Q: What does PBE give for hexagonal Co11Er3B4 (P6/mmm, hexagonal)?
A: The mean atomic volume is 12 Å3/atom.

Task: estimate the r²SCAN result for hexagonal cadmium(II) sulfide (biaxially strained by +0.8% in the (0001) plane).
Answer: computed Eg 1.4 eV
When unstrained CdS (P63mc) is measured, the band gap is 2.42 eV.

Q: What does PBE give for tetragonal Zn3SSe2 (I-4m2, tetragonal)?
A: The C33 is 84.06 GPa, the C44 is 39.61 GPa, the Poisson's ratio (Voigt–Reuss–Hill average) is 0.295, the polycrystalline P-wave velocity is 4.565 km s⁻¹, the transverse acoustic velocity vT in polycrystalline form is 2.462 km s⁻¹ and the Debye temperature (elastic) is 290.2 K.

Task: estimate the PET-OMat-S (machine-learned potential) result for Pb3SSeTe (P3m1).
Answer: formation energy per atom -0.5 eV atom⁻¹

Q: What does PBE give for tetragonal Co7Mn (P4/mmm, tetragonal) (biaxially strained by -2% in the (110) plane)?
A: The c-axis length is 2.734 Å, the density ρ is 8.827 g/cc, the mean nearest-neighbor separation is 2.398 Å, the shortest Co nearest-neighbour distance is 2.393 Å, the distance from Co to its farthest first-shell neighbor is 2.462 Å and the strain component in the direction normal to (110) is 1.366 %.

Q: What does PET-MAD-S 1.6 (machine-learned potential) give for tetragonal tungstic oxide (P4/ncc, tetragonal)?
A: The wavenumber of the lowest-lying optical phonon at the Brillouin zone centre (negative if imaginary) is -98.84 cm⁻¹.

Task: estimate the PBE+D3(BJ) result for orthorhombic Mo3NbS8 (Imm2, orthorhombic) (biaxially strained by +0.5% in the (001) plane) (remark: doubtful).
Answer: mean density of states in a window of roughly ±0.4 eV centred on EF 0.241 states/eV per atom

Task: estimate the PBEsol result for tetragonal ScLaCdO4 (I4mm, tetragonal).
Answer: mean atomic volume 14 Å3/atom

Q: What does r²SCAN give for Laves phase Bi2K?
A: The mean atomic volume is 36 Å3/atom.

Task: estimate the PBEsol result for hexagonal nickel monosilicide (NiSi) (P6_3/mmc, hexagonal).
Answer: formation energy per atom 0.0 eV atom⁻¹
In the lab, NiSi (Pnma) shows a formation enthalpy of -20.6 kcal/mol (298 K).

Task: estimate the PET-OMAD-S (machine-learned potential) result for trigonal CaMg2AsBi (P3m1, trigonal).
Answer: formation energy per atom -0.7 eV atom⁻¹

Task: estimate the PBE result for monoclinic AlSc2N3 (C2/m, monoclinic) (uniaxially strained by -4.5% along [100]).
Answer: computed direct band gap 0.987 eV

Q: What does PET-MAD-S 1.6+D3(BJ) (machine-learned potential) give for InYN2 (R3m)?
A: The mean atomic volume is 17 Å3/atom.

Task: estimate the PBE+D3 result for trigonal Au3CuSn4 (P-3m1, trigonal) (biaxially strained by +2% in the (0001) plane).
Answer: total density of states (TDOS) at EF 0.357 states/eV per atom

Task: estimate the PBEsol result for cubic niobium disilicide (NbSi2) (Fm-3m, cubic).
Answer: density ρ 4.620 g/cc, mean nearest-neighbor separation 2.591 Å, a-axis lattice constant 5.985 Å and shortest interatomic distance involving Nb 2.591 Å
Experimentally, NbSi2 (P6222) has a density of 5.7 g/cm³ (X-ray).

Q: What does LDA give for a freestanding sheet of vanadia (V2O5) (uniaxial strain εxx = +3%, x ∥ shortest lattice vector)?
A: The E_vac − E_VBM is 9.0 eV.

Q: What does PBE give for rhombohedral Ba2OTe (R-3m, rhombohedral)?
A: The density ρ is 5.470 g/cc, the mean nearest-neighbor separation is 3.068 Å, the a-axis lattice constant is 4.409 Å, the c-axis length is 22.62 Å and the average Ba-site bond length (3 nearest neighbors) is 2.952 Å.

Q: What does rVV10 give for monoclinic In4S3Te3 (C2/m, monoclinic) (biaxially strained by -1% in the (100) plane)?
A: The mean atomic volume is 28 Å3/atom.

Task: estimate the PBE result for tetragonal Mo2NbV2C5 (I4/mmm, tetragonal).
Answer: mean atomic volume 10 Å3/atom

Q: What does PBE+D3(BJ) give for tetragonal tin(II) oxide (biaxially strained by +1.6% in the (100) plane) (remark: doubtful: the gap is so narrow that the bands may be crossed or inverted)?
A: The computed Eg is 0.0 eV.
In experiments on unstrained SnO (P4/nmm), the band gap is 0.7 eV (indirect, optical absorption).

Task: estimate the r²SCAN result for AlB2-type hafnium diboride (P6/mmm, hexagonal) (uniaxially strained by -1.6% along [0001]) (remark: without LO-TO splitting).
Answer: top zone-centre optical mode 804 cm⁻¹

Q: What does PBE give for hexagonal Au2PtNi (P-6m2, hexagonal) (at the lattice parameters of PdPtAu2)?
A: The computed Eg is 0.0 eV.

Task: estimate the LDA result for monoclinic Si2CO6 (C2, monoclinic) (uniaxially strained by +2.4% along [010]).
Answer: directional harmonic mean hole mass ⟨1/mh*⟩⁻¹ 2.622 m_e, energy relative to the unstrained structure 1.804 meV per atom and uniaxial stress σ (positive in tension) 2.755 GPa

Task: estimate the PBE result for NaY2ScS4 (C2/m).
Answer: a-axis lattice constant 12.76 Å, lattice parameter b 3.872 Å, c-axis length 6.763 Å, density ρ 3.780 g/cc, mean nearest-neighbor separation 2.698 Å and conventional unit cell angle β 100.6 °

Q: What does r²SCAN give for tetragonal FeCu4Li2O4 (P4_2/nmc, tetragonal)?
A: The maximum spin magnetic moment on a single atom is 3.550 Bohr magnetons.

Task: estimate the r²SCAN result for Sr2ZrSnO6 (P4/mbm).
Answer: mean atomic volume 14 Å3/atom

Q: What does PBE give for Cr (Im-3m)?
A: The mean density of states in a window of roughly ±0.2 eV centred on EF is 0.676 states/eV per atom, the mean Fermi velocity ⟨vF⟩ is 5.439 10⁵ m/s, the Drude plasma energy ħω_p averaged over directions is 7.330 eV and the orientationally averaged ρλ figure of merit is 5.744 10⁻¹⁶ Ω m².

Task: estimate the PBEsol result for zinc-blende gallium(III) antimonide (F-43m, cubic) (uniaxially strained by +3% along [111]).
Answer: wavenumber of the lowest-lying optical phonon at the Brillouin zone centre (negative if imaginary) 209.0 cm⁻¹

Task: estimate the PBE result for fcc metallic silver.
Answer: C44 43.40 GPa, Poisson's ratio (Voigt–Reuss–Hill average) 0.365, polycrystalline P-wave velocity 3.465 km s⁻¹, transverse acoustic velocity vT in polycrystalline form 1.596 km s⁻¹ and Debye temperature (elastic) 203.8 K
In the lab, it shows a C44 of 44.8 GPa (single crystal, 293 K, ultrasonic), a Poisson's ratio of 0.37 (fcc, 298 K), a longitudinal speed of sound of 3.65 km/s (isotropic), a transverse speed of sound of 1.6 km/s (isotropic) and a Debye temperature of 214 K (from elastic constants).

Task: estimate the LDA result for cubic ZrTi2CaO6 (Fm-3m, cubic) (remark: doubtful: it includes the strain energy of another functional's geometry).
Answer: formation energy per atom -3.1 eV atom⁻¹

Q: What does PBE give for monoclinic Ti3NbO8 (C2/m, monoclinic) (biaxially strained by -2.4% in the (001) plane)?
A: The a-axis lattice constant is 9.187 Å, the lattice parameter b is 5.841 Å, the c-axis length is 4.840 Å, the density ρ is 4.661 g/cc, the mean nearest-neighbor separation is 1.967 Å and the shortest Nb nearest-neighbour distance is 1.988 Å.

Q: What does PBEsol give for hexagonal VFeN2Br2 (P-6m2, hexagonal)?
A: The mean density of states in a window of roughly ±0.2 eV centred on EF is 0.374 states/eV per atom, the spin polarisation of the electronic states near the Fermi level is 56.55 % and the maximum spin magnetic moment on a single atom is 3.319 Bohr magnetons.